First-principles data

DFT-PBEsol gives Cd1 Pb5 Se3 Te3 (#156) a volume of 30 Å³ per atom.

DFT-PBEsol gives magnesium titanate (MgTiO3) (#63) a volume of 10 Å³ per atom. Experiment gives MgTiO3 (R-3) a volume of 10.25 Å³/atom (diffraction).

DFT-PBEsol predicts that tetragonal silver cadmium iodide (#121) has a volume of 36 Å³ per atom.

DFT-r2SCAN predicts that In2GaAlP2As2 (Cm) has a volume of 24 Å³ per atom.

DFT-r2SCAN gives strontium bismuth oxide (Sr2Bi2O7) (#74) (-1.6% uniaxial strain along [001]) a volume of 15 Å³ per atom.

DFT-r2SCAN gives Ti5Ni3 intermetallic (#123) a volume of 14 Å³ per atom.

DFT-HSE06 gives HgPbSn2Te4 (P2/m) a volume of 32 Å³ per atom.

DFT-HSE06 gives Nb2Cu intermetallic (#140) a volume of 16 Å³ per atom.